Computed values

crystal, symmetry, method, μ_0M [T], electron spin polarisation at ε_F [%], measured
Mn-V-Ga compound Mn2VGa, P4/mmm, r²SCAN, 0.84, 66, "Mn2VGa (Fm-3m): saturation moment per atom = 0.45 μB (polycrystal, 5 K, SQUID VSM magnetisation)"